DFT results

| compound | space group | case | method | remark | calculated E_gap [eV] | lab value |
|---|---|---|---|---|---|---|
| orthorhombic RbCa2Cl5(100) slab | Immm | t_film = 10.5 Å | HSE12 | - | 5.79 | - |
| monoclinic zirconium germanate(010) slab | P21/c | t_film = 9.3 Å | hybrid DFT (HSE06) | - | 4.64 | - |
| hexagonal NbNi2(10-10) slab | P63/mmc | t_film = 8.2 Å | DFT (r2SCAN) | - | 0.00 | - |
| Ta3WMo | C2/m | (110) surface, 8.6 Å film | DFT (r2SCAN) | - | 0.00 | - |
| tetragonal La5Ag3(110) slab | P4/mmm | t_film = 8.0 Å | hybrid DFT (HSE06) | - | 0.00 | - |
| ScCo2ZnGe2 | P-3m1 | (11-20) surface, 5.9 Å film | DFT (PBEsol) | - | 0.00 | - |
| monoclinic V2NiSi2(001) slab | C2/m | t_film = 7.6 Å | HSE03 | - | 0.00 | - |
| rhombohedral CdInSbS(11-20) slab | R3m | t_film = 8.8 Å | hybrid DFT (HSE06) | - | 1.83 | - |
| monoclinic Zr2TaSe6 | C2/m | - | DFT (r2SCAN) | - | 0.00 | - |
| rhombohedral Ga2Al2NP3 | R3m | - | HISS | - | 1.23 | - |
| rhombohedral chromium silicon telluride | R-3 | 2D slab, 1 ML | hybrid DFT (HSE06) | - | 1.01 | bulk CrSiTe3 (layered rhombohedral R-3): band gap = 0.4 eV (single crystal, 300 K, UV-visible absorption) |
| MoCuAl4 | P4/mmm | (101) surface, 6.7 Å film | vdW-DF3-opt1 | - | 0.00 | - |
| LuCuAs2 | P4/nmm | (100) surface, 3.8 Å film | HSE03 | doubtful | 0.26 | - |
| monoclinic K2CeCu2S4 | C2/m | - | HSE12s | - | 1.49 | - |
| monoclinic CoRhAs2P2 | Pc | - | hybrid DFT (HSE06) | - | 0.88 | - |
| Pd6Sn2Si | - | thin film exposing the (10-10) face, approximately 12 Å thick, indexed in the ordered unit cell, with Ni on the outermost Pd sites | hybrid DFT (HSE06) | - | 0.00 | - |